SrLa₂Te₃ (P-3m1, no. 164) / r²SCAN+rVV10 / quadrupole coupling size (La): 0.311 MHz / highest NQR line (La): 0.067 MHz
Ni4Ge3Si (P21/m) / DFT-HSE06 / theoretical band gap: 0.00 eV
ZnMn₁₁O₁₆ (C222, no. 21) / r²SCAN+U / mean Bader charge (Zn): 1.34 e / mean Bader charge (Mn): 1.73 e / mean Bader charge (O): -1.27 e
Y₂AsSe (R-3m, no. 166) / DFT-r2SCAN / elastic constant (C11): 150 GPa / elastic constant (C12): 40.9 GPa / elastic constant (C13): 55.5 GPa / elastic constant (C33): 126 GPa / elastic constant (C44): 68.1 GPa / elastic constant (C14): 21.6 GPa
Bi₃InSe₆ (R3m, no. 160) / r²SCAN+rVV10 / mean electron effective mass: 0.20 m_e
La₂Sc (P-62m, no. 189) / DFT-r2SCAN / net magnetic moment: 0.00 μB/atom
CaYRh₂As₂ (P-3m1, no. 164) / DFT-r2SCAN / mean Bader charge (Ca): 1.44 e / mean Bader charge (Y): 1.82 e / mean Bader charge (Rh): -0.88 e / mean Bader charge (As): -0.75 e
NiV₅(PO₄)₆ (P1, no. 1) / r²SCAN+U / elastic constant (C11): 168 GPa / elastic constant (C12): 124 GPa / elastic constant (C13): 110 GPa / elastic constant (C22): 206 GPa / elastic constant (C23): 117 GPa / elastic constant (C33): 234 GPa
MgCoTi(PO4)3 (R3c) / r²SCAN+U / formation energy: -2.55 eV/atom
MgInBi2 (P4/mmm) / r²SCAN+rVV10 / states at Fermi level with spin-orbit coupling: 0.50 per eV per atom
UPS (P4/nmm, no. 129) / DFT-r2SCAN (remark: metallic, and in good metals electrons carry most of the heat) / bulk over shear modulus: 1.57 / longitudinal sound speed: 4.55 km/s / transverse sound speed: 2.67 km/s / mean sound speed: 2.96 km/s / Debye temperature: 324 K / minimum lattice thermal conductivity: 0.75 W/(m K); vs experiment: Debye temperature = 267 K (single crystal, calorimetric, low-temperature heat capacity)
Tl₂InPuBr₈ (P2/m, no. 10) / r²SCAN+rVV10 / mean electron effective mass: 22.00 m_e